Calculated properties

With DD-r2SCANH, we obtain for CsRbO2 (Imm2) a calculated E_gap of 4.70 eV.
As measured, TaNi2 (I4/mmm) has a volume of 13.23 Å³/atom (diffraction). Calculations on TaNi2 intermetallic (I4/mmm) with GGA-PBEsol yield a cell volume per atom of 12.8 Å^3/atom.
With r²SCAN, we obtain for the potassium titanium hydride K2TiH5 (P4/mmm) (at the lattice parameters of K2CrH5) a density of states N(E) averaged over approximately EF ± 0.4 eV of 0.391 states/eV per atom.
With GGA-PBEsol, we obtain for Sc3PtIn2 intermetallic (P4/mmm) (remark: without LO-TO splitting) a highest phonon wavenumber at q = 0 (without LO–TO splitting) of 246 cm^-1.
Calculations on PtCu2 intermetallic (P-3m1) with GGA-PBEsol yield a density of states N(E) averaged over approximately EF ± 0.2 eV of 0.347 states/eV per atom and a ⟨vF⟩ of 8.453 10⁵ m/s.
Calculations on InAl2BN4 (P-42m) (+1% equibiaxial strain in (001)) with r²SCAN yield a calculated minimum direct energy gap of 2.421 eV.
With r²SCAN, we obtain for the tin mercury sulfide SnHgS2 (P3m1) (uniaxially strained by +1% along [11-20]) (remark: doubtful: it relaxed to a cell whose proportions differ from the given one's by over 8%) a lowest zone-centre optic mode frequency (negative when imaginary) of 14.25 cm^-1.
With PET-OMAD-S (machine-learned potential), we obtain for Cd3Zn3S5Se (P3m1) a C44 of 19.52 GPa, a ν (Hill average) of 0.341, a longitudinal wave velocity of the polycrystalline aggregate of 4.452 km s⁻¹, a transverse elastic wave velocity in the polycrystal of 2.185 km s⁻¹ and a θD from elastic constants of 259.0 K.
Calculations on MgZnSeS (Cc) with r²SCAN yield an orientationally averaged electronic relative permittivity εr,∞ of 4.854 and a n∞ (orientational average) of 2.203.
With N12, we obtain for TiVPd2Si4 (P4/mmm) a density of states N(E) averaged over approximately EF ± 0.2 eV of 0.632 states/eV per atom.
With HSE06, we obtain for the vanadium carbide V4C3 (C2/m) (remark: doubtful: it includes the strain energy of another functional's geometry) an E_form of -0.60 eV atom⁻¹.
Calculations on the niobium sulfide NbS2 (R-3m) (-0.5% equibiaxial strain in (0001)) with rVV10 yield a density of states N(E) averaged over approximately EF ± 0.2 eV of 0.641 states/eV per atom, a ⟨vF⟩ of 4.120 10⁵ m/s, a strain-induced change in total energy of 0.510 meV atom⁻¹ and a ⟨σ∥⟩ (tension positive) of -0.842 GPa.
Calculations on the copper mercury indium sulfide CuHg2InS4 (Cm) with GGA-PBEsol yield a lowest zone-centre optic mode frequency (negative when imaginary) of 26.46 cm^-1.
With HSE06, we obtain for Na2BaSrAs2 (P-4m2) an a-axis length of 5.194 Å, a length of lattice vector c of 7.345 Å, a volumetric mass density of 3.526 g/cm3 and a nearest-neighbor distance averaged over all atoms of 3.167 Å.
Calculations on the potassium zinc aluminum sulfide KZn2AlS4 (I-42m) with r²SCAN yield a volumetric mass density of 3.055 g/cm3, a nearest-neighbor distance averaged over all atoms of 2.370 Å, an a-axis length of 6.166 Å and a mean nearest-neighbour (NN) distance of zinc for a coordination number of 2 of 2.415 Å.
With HSE06, we obtain for VPtGa intermetallic (P6_3/mmc) (remark: not the ground state; doubtful) a calculated E_gap of 0.00 eV.